## CuC2NH2Br (P-1)
r2SCAN+D4 results
volume: 13.4 Å³/atom
measured: volume = 13.89 Å³/atom (120 K, diffraction)

## Zr12Co15Al32 (R3m)
r2SCAN results
volume: 14.8 Å³/atom

## TiSiO2F4 (Cmme)
HSE06 results
computed least direct gap: 3.97 eV
density: 1.97 g/cm³
energy above competing phases: 78 meV/atom

## TlBaHfTaO6 (F-43m)
r2SCAN results
volume: 13.9 Å³/atom

## MgNb3O6 (P6322)
r2SCAN results
energy of formation: -2.71 eV/atom

## Bi4Ge4O10(BO4)(AsO4) (P-1)
HSE06 results
net moment: 0.00 μB/atom

## Ta12Nb12In7C12 (P-6m2)
r2SCAN results
density: 10.82 g/cm³
energy above competing phases: -1 meV/atom
cohesive energy: 7.09 eV/atom
states at Fermi level: 0.33 per eV per atom

## LaZr4(CN2)2N5 (R3m)
r2SCAN results
computed least direct gap: 2.45 eV